Calculated properties

Task: estimate the PBE result for ordered InP<sub>0.5</sub>As<sub>0.5</sub> (R3m).
Answer: cell volume per atom 28 Å³ per atom

Q: What does optB88-vdW give for BeCu4O6 (R-3m) (remark: doubtful)?
A: The N(E) within ~0.4 eV of E<sub>F</sub> is 0.512 states/eV per atom and the largest local spin magnetic moment μ<sub>spin</sub> is 0.000 μ_B.

Q: What does PBE give for TiWRu<sub>2</sub> (P4/mmm) ((001) in-plane biaxial strain of +1.5%)?
A: The N(E) within ~0.2 eV of E<sub>F</sub> is 0.748 states/eV per atom and the mean Fermi velocity ⟨v<sub>F</sub>⟩ is 4.103 10⁵ m/s.

Q: What does WC give for Cs<sub>2</sub>PbCdCl<sub>6</sub> (P4/mmm) ((001) in-plane biaxial strain of +1%)?
A: The conduction-band effective mass is 0.36 m0.

Q: What does r2SCAN give for SnSiGe2 (P-4m2)?
A: The calculated smallest direct gap is 0.348 eV.

Q: What does PBE give for a nanosheet of TaRhTe<sub>4</sub>?
A: The E<sub>vac</sub> − E<sub>F</sub> is 4.5 eV.

Q: What does PBE0@PBE give for cubic RbCaF<sub>3</sub>?
A: The calculated VBM–CBM gap is 9.5 eV.
In the lab, it shows a band gap of 10.8 eV (perovskite, impurity luminescence excitation spectrum).

Task: estimate the r2SCAN+rVV10 result for Sn2SeO3 (R-3m) (remark: doubtful: it includes the strain energy of another functional's geometry).
Answer: enthalpy of formation -1.4 eV atom⁻¹

Task: estimate the PBE result for PdPtAsI (P3m1).
Answer: cell volume per atom 22 Å³ per atom

Task: estimate the PBE result for LiHTa2O6 (R3) (at 10 GPa).
Answer: relative change in volume ΔV/V<sub>0</sub> -5.296 %

Task: estimate the PBEsol result for YSc<sub>2</sub>InN<sub>4</sub> (I4/mmm) (uniaxial strain ∥ [100]: +2.25%) (remark: without LO-TO splitting).
Answer: highest-frequency Γ mode without LO–TO splitting 550 cm-1

Task: estimate the r2SCAN result for Ag<sub>3</sub>Bi<sub>2</sub>AsS<sub>6</sub> (P-3m1) (remark: doubtful: it includes the strain energy of another functional's geometry).
Answer: enthalpy of formation -0.2 eV atom⁻¹

Task: estimate the PBEsol result for MnFeGe (P6<sub>3</sub>/mmc) ((0001) in-plane biaxial strain of -1%).
Answer: length of lattice vector a 4.002 Å, lattice constant c 4.977 Å, density 8.824 g/cm³, average nearest-neighbor distance 2.370 Å, shortest Fe–neighbor distance in the first coordination shell 2.311 Å and longest Fe bond length in the first coordination shell 2.624 Å
Measurements on unstrained MnFeGe (NiAs type, P63/mmc) find a = 4.1 Å.

Task: estimate the MACE-MPA-0 (machine-learned potential) result for Ni<sub>3</sub>AgCuIn (P3m1).
Answer: enthalpy of formation 0.1 eV atom⁻¹

Task: estimate the HSE06@PBE result for CdZn2S3 (P3m1) (+0.8% biaxial strain in the (0001) plane).
Answer: calculated VBM–CBM gap 2.5 eV

Q: What does PBE+D3(BJ) give for ordered Mo<sub>2</sub>Se<sub>0.75</sub>Te<sub>0.25</sub> (P3m1)?
A: The cell volume per atom is 17 Å³ per atom.

Task: estimate the PBE+D3(BJ)-ATM result for NbAs (I4<sub>1</sub>md).
Answer: cell volume per atom 17 Å³ per atom
When it is measured, the volume is 17.39 Å³/atom (diffraction).

Task: estimate the r2SCAN result for CaMgNCl (I-4m2).
Answer: cell volume per atom 17 Å³ per atom

Task: estimate the r2SCAN result for LaCuSTe (P2<sub>1</sub>/c) ((010) in-plane biaxial strain of +1.5%).
Answer: cell volume per atom 24 Å³ per atom
Experimentally, unstrained LaCuSTe (P21/c) has a volume of 23.46 Å³/atom (153 K, diffraction).

Q: What does RPBE give for Mn<sub>2</sub>ZrTiO<sub>6</sub> (R3) (remark: not the ground state)?
A: The largest local spin magnetic moment μ<sub>spin</sub> is 4.339 μ_B.

Task: estimate the PBEsol result for ScCu2InO4 (P-3m1).
Answer: arithmetic mean of the Voigt and Reuss shear moduli 41.61 GPa, Young's modulus (Voigt–Reuss–Hill average) 113.7 GPa, elastic stiffness coefficient c<sub>11</sub> 196.2 GPa, elastic stiffness coefficient c<sub>12</sub> 75.27 GPa and elastic stiffness coefficient c<sub>13</sub> 109.5 GPa

Q: What does rVV10 give for SnSe (Cmcm) (-1.5% uniaxial strain along [100], other dimensions held) (remark: without LO-TO splitting)?
A: The highest-frequency Γ mode without LO–TO splitting is 153 cm-1.

Task: estimate the r2SCAN result for Y2TiSiO7 (Cm).
Answer: density 3.980 g/cm³, average nearest-neighbor distance 1.802 Å, length of lattice vector a 6.891 Å, lattice constant b 9.126 Å, lattice constant c 4.957 Å and lattice parameter β (conventional cell) 101.8 degrees

Task: estimate the PBE result for hcp Ru (P63/mmc).
Answer: N(E) within ~0.2 eV of E<sub>F</sub> 0.839 states/eV per atom and mean Fermi velocity ⟨v<sub>F</sub>⟩ 6.305 10⁵ m/s